Simulation summary

Q: What does PBEsol+U give for YTiO$_3$ (space group Pm$\bar{3}$m)?
A: The density of states within about 0.2 eV of the Fermi energy is 0.395 states/eV per atom.

Q: What does GGA-PBEsol give for W2MoGe3Si3 (space group I4mm) (-1% biaxial strain in the (001) plane)?
A: The cell volume per atom is 14 Å3/atom.

Task: estimate the r2SCAN+D3(BJ) result for ordered ReSSe$_{0.5}$Te$_{0.5}$ (space group P3m1).
Answer: cell volume per atom 20 Å3/atom

Q: What does GGA-PBEsol give for Pb$_2$Si$_4$CGe$_5$ (space group P3m1)?
A: The density of states within about 0.4 eV of the Fermi energy is 0.367 states/eV per atom.

Task: estimate the HSE06@PBE result for PbSnO$_2$ (space group P4mm) ((001) plane strained biaxially by +3.6%, remaining dimensions unchanged).
Answer: computed minimum direct band gap 2.634 eV

Q: What does GGA-PBEsol give for CaCu$_2$Si$_2$ (space group I4/mmm)?
A: The density of states within about 0.2 eV of the Fermi energy is 0.303 states/eV per atom.

Task: estimate the LDA result for Ta3NbC4 (space group C2/m) (+1.6% uniaxial strain along [010], other dimensions held).
Answer: density of states within about 0.2 eV of the Fermi energy 0.349 states/eV per atom

Q: What does r2SCAN+D3(BJ) give for hcp La (space group P63/mmc) (-1.2% uniaxial strain along [11-20])?
A: The cell volume per atom is 36 Å3/atom.
When unstrained La (Fm-3m) is measured, the volume is 37.03 Å³/atom (diffraction).

Task: estimate the SCAN result for V6SiAs (space group Pm-3) (-0.5% uniaxial strain along [001]).
Answer: density of states within about 0.2 eV of the Fermi energy 0.977 states/eV per atom

Task: estimate the HSE06@PBE result for ZnSn5O6 (space group P4mm).
Answer: computed minimum direct band gap 2.046 eV

Q: What does GGA-PBEsol give for FeCo3 (space group Pmm2) (-1% biaxial strain in the (001) plane)?
A: The unit-cell parameter a is 2.442 angstrom, the cell parameter along the b axis is 4.007 angstrom, the unit-cell edge length c is 4.308 angstrom, the density is 9.162 g/cm^3, the average nearest-neighbour interatomic distance is 2.442 angstrom and the shortest bond length from Co to its first coordination sphere is 2.442 angstrom.

Q: What does PET-OMat-S (machine-learned potential) give for ThCr$_2$Si$_2$ (space group I4/mmm)?
A: The Hill shear modulus is 60.90 GPa, the Young's modulus (Voigt–Reuss–Hill average) is 157.3 GPa, the Hill-averaged Poisson ratio is 0.292, the longitudinal wave speed c$_L$ in a polycrystal is 5.231 km s⁻¹, the isotropic aggregate V$_S$ is 2.836 km s⁻¹ and the Θ$_D$ (elastic) is 365.0 K.